Calculated properties

We ran r²SCAN on Al<sub>2</sub>Cu (space group P-3m1) (remark: doubtful) and found that its mean Fermi velocity ⟨v<sub>F</sub>⟩ is 9.603 10⁵ m/s.
We ran TPSS on a neutral molybdenum-on-titanium antisite (Mo<sub>Ti</sub>) in TiMoN<sub>2</sub> (space group Pmm2) (32-atom cell) and found that its electronic DOS in a window of about ±0.4 eV centered on the Fermi energy is 0.193 states/eV per atom.
We ran PBE on a (001) film of NbC (about 9 Å thick, with Zr for the outermost Nb) and found that its electronic DOS in a window of about ±0.2 eV centered on the Fermi energy is 0.279 states/eV per atom.
We ran PBEsol on the (100) surface of WRuO4 (space group Cmmm) (6.8 Å film) and found that its workfunction is 5.68 eV.
When a neutral vacant lead site (Va<sub>Pb</sub>) in Pb<sub>2</sub>SSe (space group R-3m) (28-atom cell, from the pure elements) is calculated with PET-OMat-S (machine-learned potential), the ΔE<sub>f</sub> is 1.85 eV.
We ran PET-OMat-S (machine-learned potential) on Pd<sub>2</sub>GeSi (space group Pmn2<sub>1</sub>) and found that its min. optical phonon freq. at Γ (imag. as negative) is 82.65 cm^-1.
When orthorhombic ZnSb(001) surface (8.1 Å film) is calculated with r²SCAN, the calculated minimum direct band gap is 0.928 eV.
When a neutral tellurium-on-sulfur antisite (Te<sub>S</sub>) (next to 2 Bi and 4 Sc) in a sheet of ScBiSSeTe (20-atom cell) is calculated with LDA, the calculated largest energy gap near the Fermi level is 0.577 eV and the calculated energy separation between the highest filled and lowest empty states is 0.577 eV.
When a sheet of Hf2Sn2Se3S5 (space group Cm) (1 layer) is calculated with PBE+D3(BJ) (remark: doubtful), the ionization energy is 6.23 eV.
We ran HSE06@PBE on a nanosheet of SnMoO<sub>5</sub> (space group P2<sub>1</sub>/m) (1 layer) and found that its ionization energy is 9.51 eV.
When the (11-20) surface of GaBAsSb (space group R3m) (5.8 Å film) is calculated with PET-MAD-S 1.6 (machine-learned potential), the specific surface energy is 0.84 J m-2.
We ran r²SCAN on the (001) surface of AuInSn (space group C2/m) (11.6 Å film) and found that its workfunction is 4.16 eV.
We ran PBEsol on a neutral vacant nitrogen site (Va<sub>N</sub>) (next to 3 Nb and 3 Ta) in TaNbN<sub>2</sub> (space group P-3m1) (32-atom cell) and found that its average outward displacement of the defect's nearest neighbors is -0.014 Å and its maximum host-atom displacement is 0.034 Å.
We ran PBE on a neutral native antimony interstitial (Sb<sub>i</sub>) in In<sub>2</sub>Al<sub>3</sub>Sb<sub>5</sub> (space group Cm) (30-atom cell, from the pure elements) and found that its ΔE<sub>f</sub> is 2.45 eV.
We ran LDA on NiAs-type AuSn(11-20) surface (6.5 Å film) and found that its mean nearest-neighbour (NN) spacing is 2.773 Å, its extent of the slab's atomic coordinates along the surface normal is 4.311 Å and its minimum atomic pair distance r<sub>min</sub> is 2.737 Å.
We ran LDA on a neutral vacant carbon site (Va<sub>C</sub>) in Ge<sub>3</sub>C (space group P3m1) (36-atom cell, Ge-rich) and found that its ΔE<sub>f</sub> is -1.04 eV.
When Ga substituting for Al in wurtzite AlN (space group P63mc) (1 in 36) is calculated with PBEsol, the calculated largest energy gap near the Fermi level is 4.017 eV and the calculated energy separation between the highest filled and lowest empty states is 4.017 eV. When undoped AlN (wurtzite, P63mc) is measured, the band gap is 6.2 eV (298 K).
When the (010) surface of SiO2 (space group Pna21) (7.1 Å film) is calculated with PBE, the mean nearest-neighbour (NN) spacing is 1.590 Å, the extent of the slab's atomic coordinates along the surface normal is 6.187 Å and the minimum atomic pair distance r<sub>min</sub> is 1.527 Å.
When wurtzite HgTe(10-10) surface (space group P6<sub>3</sub>mc) (15.9 Å film) is calculated with HSE06, the CBM depth below vacuum is 4.55 eV. In experiments on HgTe (F-43m), the electron affinity is 5.5 eV.
When Pb<sub>2</sub>SeTe (space group Cm) is calculated with r²SCAN, the average volume per atom is 32.1 A^3/atom.
We ran LDA on TaW<sub>2</sub>Mo<sub>2</sub>(100) surface (space group C2/m) (6.5 Å film) and found that its electronic DOS in a window of about ±0.2 eV centered on the Fermi energy is 0.947 states/eV per atom.
When Ca2ZnN2 (space group I4/mmm) is calculated with optB88-vdW, the average volume per atom is 16.2 A^3/atom. Experiment gives it a volume of 16.26 Å³/atom (diffraction).
When a neutral Si vacancy in NiSi2 (space group Fm-3m) (24-atom cell, Si-rich) is calculated with PET-OMAD-S (machine-learned potential), the ΔE<sub>f</sub> is 0.71 eV.
When a neutral vacant selenium site (Va<sub>Se</sub>) (next to 3 Ta) in TaMoS<sub>2</sub>Se<sub>2</sub> (space group R3m) (24-atom cell) is calculated with r²SCAN+D3(BJ), the electronic DOS in a window of about ±0.4 eV centered on the Fermi energy is 0.188 states/eV per atom.
We ran r²SCAN on Ti4HfRuC2N4 (space group C2) (remark: doubtful) and found that its electronic DOS in a window of about ±0.4 eV centered on the Fermi energy is 0.511 states/eV per atom.
When zinc-blende SiGe(110) surface (7.8 Å film, hydrogen-capped) is calculated with PBE0@PBE, the calculated band gap is 2.49 eV. In experiments on Si0.5Ge0.5 (alloy, amorphous), the optical gap is 1.45 eV (film, hydrogenated a-Si,Ge:H, about 50 at.% Ge, glow discharge, Tauc plot).
When a neutral vacant cesium site (Va<sub>Cs</sub>) in Cs<sub>2</sub>AgBiF<sub>6</sub> (space group Fm-3m) (30-atom cell) is calculated with HSE06 (remark: doubtful), the total spin magnetic moment of the cell is 0.250 Bohr magnetons and the largest local spin magnetic moment μ<sub>spin</sub> is 0.091 Bohr magnetons.
When the (010) surface of CdHgZn2S4 (space group Cm) (9.9 Å film) is calculated with r²SCAN, the ionization energy is 6.10 eV.
We ran optB88-vdW on arsenic replacing sulfur (As<sub>S</sub>) (site 2 of 4) in MgZn<sub>3</sub>S<sub>4</sub> (space group P3m1) (25% As) and found that its calculated largest energy gap near the Fermi level is 0.499 eV and its calculated energy separation between the highest filled and lowest empty states is 0.000 eV. Measurements on Zn0.75Mg0.25S (alloy, P63mc) find a band gap of 3.95 eV (film, 300 K, optical transmission).
When InAl<sub>2</sub>P<sub>2</sub>As(11-20) surface (space group P3m1) (6.0 Å film) is calculated with HSEsol, the calculated band gap is 1.07 eV.
We ran r²SCAN on Th<sub>2</sub>SiGe (space group Pmc2<sub>1</sub>) and found that its average volume per atom is 25.1 A^3/atom.
When a neutral vacant tungsten site (Va<sub>W</sub>) in TaWMo (space group I4mm) (27-atom cell) is calculated with r²SCAN, the average outward displacement of the defect's nearest neighbors is -0.024 Å and the maximum host-atom displacement is 0.081 Å.